DFT (PBE) run on rhombohedral AgBiO₂ (R3̄m, No. 166) finished: calculated minimum direct band gap = 2.045 eV
CHGNet 0.3.0 (machine-learned potential) run on tetragonal Ga₃SbAs₂ (I4̄m2, No. 119) finished: minimum optical phonon frequency ω_min at the Γ point (imaginary modes negative) = 44.05 cm-1
DFT (PBE) run on orthorhombic TlTaO₄ (Cmc2₁, No. 36), +1.6% (001) biaxial strain finished: atomic volume = 14.6 Å^3/atom
PBE0 run on monoclinic ZnCd₂Hg₃S₃Te₃ (Cm, No. 8), +1% biaxial strain parallel to (001), zero out-of-plane strain finished: calculated minimum direct band gap = 0.807 eV
HSE06@PBE run on trigonal ordered W₀.₅Mo₀.₅Se₁.₇₅Te₀.₂₅ (P3m1, No. 156), -4.5% (0001) biaxial strain finished: calculated band-gap energy = 0.82 eV
TPSS run on rhombohedral IrCo₃Si₄ (R3, No. 146) (remark: doubtful: it includes the strain energy of another functional's geometry) finished: ΔH_f = -0.64 eV/atom
MACE-MPA-0+D3(BJ) (machine-learned potential) run on MoS₂, 2D sheet (remark: without LO-TO splitting) finished: highest optical phonon frequency at Γ = 460 cm-1
DFT (LDA) run on monoclinic AgAuNi₄Sn₄ (Pm, No. 6), -1.2% uniaxial strain parallel to [010] finished: average DOS within approximately ±0.2 eV of the Fermi level = 0.353 states/eV per atom, E_strain = 0.797 meV per atom, applied uniaxial stress (σ > 0 for tension) = -1.524 GPa
PBE0@PBE run on anti-Ruddlesden-Popper Ca4Sb2O (I4/mmm) finished: calculated minimum direct band gap = 2.683 eV
DFT (r2SCAN) run on CaF2-type CoSi₂ finished: atomic volume = 12.5 Å^3/atom; vs observed: volume = 12.87 Å³/atom (diffraction)
MACE-MPA-0 (machine-learned potential) run on orthorhombic FeB (Pnma, No. 62), +1% uniaxial strain parallel to [001] finished: E_strain = 0.873 meV per atom, applied uniaxial stress (σ > 0 for tension) = 3.559 GPa
DFT (PBEsol) run on rhombohedral HfSnSe₄ (R3̄m, No. 166) finished: ΔH_f = -0.62 eV/atom
PBE+D3(BJ) run on monoclinic Ge₅SiP₆ (Cm, No. 8), +2.4% uniaxial deformation along [100], cell otherwise fixed finished: nearest-neighbor distance averaged over all atoms = 2.350 angstrom, min. Ge–1NN distance = 2.364 angstrom, distance from germanium to the furthest atom in its first coordination sphere = 2.501 angstrom
DFT (PBEsol) run on calcite-type VBO3 (R-3c), +1.2% biaxial strain in the (0001) plane finished: atomic volume = 8.9 Å^3/atom; vs observed: unstrained VBO3 (R-3c): volume = 8.64 Å³/atom (diffraction)
DFT (PBE) run on monoclinic ordered Mg₀.₇₅Zn₀.₂₅O (C2/m, No. 12) finished: minimum optical phonon frequency ω_min at the Γ point (imaginary modes negative) = 144.3 cm-1
SevenNet-0 (machine-learned potential) run on trigonal ordered Hg₀.₁₂₅Zn₀.₈₇₅S₀.₇₅Te₀.₂₅ (P3m1, No. 156) finished: C44 = 16.60 GPa, isotropic Poisson ratio (VRH) = 0.351, isotropic aggregate V_P = 4.131 km/s, aggregate shear-wave velocity V_S = 1.981 km/s, Debye temperature derived from elastic moduli = 232.3 K
DFT (PBEsol) run on wurtzite InN (P6₃mc, No. 186), +1% (0001) biaxial strain finished: unit-cell edge length a = 3.566 angstrom, unit-cell edge length c = 5.657 angstrom, mass density = 6.866 g/cc, nearest-neighbor distance averaged over all atoms = 2.163 angstrom, min. N–1NN distance = 2.163 angstrom, distance from nitrogen to the furthest atom in its first coordination sphere = 2.166 angstrom; vs observed: unstrained InN (P63mc): a = 3.533, c = 5.693 Å (300 K); unstrained InN (wurtzite, P63mc): density = 6.78 g/cm³
DFT (LDA) run on trigonal RhCo (P3m1, No. 156) finished: average DOS within approximately ±0.4 eV of the Fermi level = 1.370 states/eV per atom, near-E_F spin polarization = 0.71 %, largest atomic spin magnetic moment = 1.683 Bohr magnetons
DFT (PBEsol) run on tetragonal PbS₂ (I4/mcm, No. 140), -1% (100) biaxial strain finished: E_strain = 0.932 meV per atom, half-trace of the in-plane stress tensor (compression negative) = -0.652 GPa
PET-MAD-S 1.6 (machine-learned potential) run on PbGe11 (P3m1) finished: isotropic shear modulus μ (Hill approximation) = 31.94 GPa, polycrystalline Young's modulus (Hill) = 80.36 GPa, C11 = 99.91 GPa, C12 = 34.53 GPa, C13 = 27.05 GPa, C33 = 121.4 GPa
DFT (PBE) run on tetragonal TaWCr₂N₂ (P4mm, No. 99) (remark: doubtful) finished: atomic volume = 11.0 Å^3/atom
PET-OMat-S+D3(BJ) (machine-learned potential) run on hexagonal ordered InSe₀.₅S₀.₅ (P6̄m2, No. 187) finished: C44 = 10.47 GPa, isotropic Poisson ratio (VRH) = 0.279
rev-vdW-DF2 run on ordered Sn₀.₅Ge₀.₅Sb₂Te₄, 2D sheet finished: ionisation energy = 4.78 eV
GFN1-xTB (tight binding) run on rhombohedral ordered In₀.₅Ga₁.₅O₃ (R3, No. 146), -2.4% biaxial strain parallel to (0001), zero out-of-plane strain finished: E_strain = 13.91 meV per atom, half-trace of the in-plane stress tensor (compression negative) = -8.799 GPa